DFT results

Task: estimate the DFT-PBEsol result for a neutral La vacancy in La2Au4Ga3Sb in P-4m2 (30-atom cell).
Answer: DOS near E_F (about ±0.4 eV) 0.511 states/eV per atom

Task: estimate the DFT-r2SCAN result for a neutral Se-on-W antisite (site 2 of 3) in TaW3S2Se6 in Pm (24-atom cell, from the pure elements) (remark: doubtful: it includes the strain energy of another functional's geometry).
Answer: energy of formation 4.03 eV

Q: What does r2SCAN+rVV10 give for a (001) slab of ZrSnO4 in C2/c (3.8 Å film)?
A: The valence band maximum below the vacuum level is 7.03 eV.

Q: What does BEEF-vdW give for substitutional tellurium on the bromine site (next to 3 Mn) in a sheet of PbMn2Br6 (1 in 18)?
A: The work function Φ is 5.81 eV.

Task: estimate the DFT-r2SCAN result for SrCuBi in P63/mmc.
Answer: lattice parameter along the a axis 4.631 Å, lattice parameter c 8.947 Å, volumetric mass density 7.197 g/cc, mean nearest-neighbour distance 2.945 Å and shortest interatomic contact 2.674 Å
Experiment gives it a = 4.62, c = 8.84 Å (single crystal, single-crystal X-ray photographs).

Task: estimate the DFT-r2SCAN result for a neutral Sn vacancy in MnCu4Sn in Cm (36-atom cell, from the pure elements).
Answer: energy of formation 2.30 eV

Q: What does revTPSS give for a neutral platinum vacancy (next to 2 Ag and 10 Pt) in Pt7Ag in Fm-3m (32-atom cell, Ag-rich) (remark: doubtful: it includes the strain energy of another functional's geometry)?
A: The energy of formation is 1.83 eV.

Q: What does DFT-PBEsol give for the (10-10) surface of Zr2Ni4ZnAl in P-3m1 (10.5 Å film)?
A: The DOS near E_F (about ±0.2 eV) is 0.638 states/eV per atom.

Task: estimate the DFT-r2SCAN result for HgTlInPbBr4 in Cm.
Answer: hole eff. mass (directional harmonic avg.) 0.644 mₑ, Voigt–Reuss–Hill shear modulus 7.18 GPa, isotropic Young's modulus in the Voigt–Reuss–Hill (VRH) scheme 18.82 GPa, energy of mixing ΔE_mix (reference states: HgTl2PbBr4 and HgIn2PbBr4, both in space group C2/m) -0.340 meV per atom, isotropic Poisson ratio (VRH) 0.311 and longitudinal wave speed c_L in a polycrystal 2.024 km s⁻¹

Task: estimate the DFT-r2SCAN result for the (100) surface of Ir8Cu in I4/mmm (8.1 Å film).
Answer: computed band gap E_g 0.00 eV

Task: estimate the HISS result for the (0001) surface of MnFe2Ni2 in R-3m (8.0 Å film).
Answer: maximum local spin moment 4.115 μB

Task: estimate the DFT-PBEsol result for neutral interstitial oxygen in FeIrGa in P-62m (27-atom cell, from the pure elements).
Answer: energy of formation 0.02 eV

Q: What does DFT-PBEsol give for a (001) slab of Co2Ni in I4_1/amd (5.2 Å film)?
A: The mean nearest-neighbour distance is 2.415 Å, the slab thickness d between the centres of the outermost atoms is 3.375 Å and the shortest interatomic contact is 2.411 Å.

Q: What does TASK give for a thin (10-10)-oriented layer of PdAuSb2 (about 15 Å thick, with Sn for the outermost Sb)?
A: The DOS near E_F (about ±0.2 eV) is 0.365 states/eV per atom.

Task: estimate the DFT-HSE06 result for a (101) slab of Ti3WNi2 in P4/mmm (11.7 Å film) (remark: doubtful: it includes the strain energy of another functional's geometry).
Answer: surface formation energy 2.64 J/m^2

Task: estimate the DFT-r2SCAN result for N substituting for O (next to 2 Al and 1 V) in AlVO4 in Pnc2 (1 in 16).
Answer: substitution energy 4.76 eV

Q: What does DFT-r2SCAN give for MgCd2O3 in Cc?
A: The computed band gap E_g is 1.05 eV.

Task: estimate the DFT-r2SCAN result for PdAuSb4 in P4/mmm.
Answer: cell volume per atom 25.2 Å³ per atom

Task: estimate the DFT-PBEsol result for a neutral lanthanum vacancy in La2Pd3RuGe4 in P-4m2 (30-atom cell).
Answer: DOS near E_F (about ±0.4 eV) 0.487 states/eV per atom

Q: What does PET-OMat-S (machine-learned potential) give for Nb2Ru2Al in C2/m?
A: The cell volume per atom is 16.6 Å³ per atom.

Q: What does MS-B86bl give for a (110) slab of Mg2AuSn in P4/mmm (11.5 Å film)?
A: The work function Φ is 3.93 eV.

Task: estimate the DFT-r2SCAN result for a thin (110)-oriented layer of Cs2In2As2S (about 12 Å thick (on the ordered crystal's own axes), with K for the outermost Cs).
Answer: valence band maximum below the vacuum level 3.88 eV

Task: estimate the DFT-HSE06 result for substitutional molybdenum on the silicon site in pyrite-type SiN2 (1 in 16).
Answer: substitution energy 5.16 eV

Q: What does DFT-r2SCAN give for Mn2FePtNi4 in Cmmm?
A: The cell volume per atom is 12.2 Å³ per atom.

Task: estimate the rVV10 result for ScSbSe3 in P21/m.
Answer: cell volume per atom 27.1 Å³ per atom

Q: What does DFT-r2SCAN give for Pt substituting for Co (site 2 of 2) in Co6Hf2ZrSi6 in C2/m (1 in 12)?
A: The DOS near E_F (about ±0.4 eV) is 0.488 states/eV per atom.

Task: estimate the mBEEF result for a neutral molybdenum-on-vanadium antisite defect in V6MoAl in Pm-3 (32-atom cell, from the pure elements) (remark: doubtful: it includes the strain energy of another functional's geometry).
Answer: energy of formation -0.19 eV

Q: What does DFT-HSE06 give for Y3Sc2Sb3 in P63/mcm?
A: The DOS near E_F (about ±0.4 eV) is 0.614 states/eV per atom, the Voigt–Reuss–Hill shear modulus is 44.26 GPa, the isotropic Young's modulus in the Voigt–Reuss–Hill (VRH) scheme is 110.8 GPa, the stiffness matrix element C11 is 142.0 GPa, the stiffness matrix element C12 is 65.96 GPa and the stiffness matrix element C13 is 27.13 GPa.

Task: estimate the optB88-vdW result for neutral interstitial hydrogen in TiMo5Pt2 in P-4m2 (32-atom cell, from the pure elements) (remark: doubtful: it includes the strain energy of another functional's geometry).
Answer: energy of formation 0.13 eV

Q: What does rVV10 give for a 2D sheet of ordered WSe0.5Te1.5 in P2/m (2 layers)?
A: The cleavage energy is 0.49 J/m^2.

Q: What does DFT-r2SCAN give for the (0001) surface of Au2Cu3 in R-3m (10.7 Å film) (remark: doubtful)?
A: The work function Φ is 4.68 eV.

Q: What does r2SCAN+rVV10 give for W substituting for Nb in 2H-NbSe2 in P63/mmc (1 in 8)?
A: The DOS near E_F (about ±0.4 eV) is 0.607 states/eV per atom.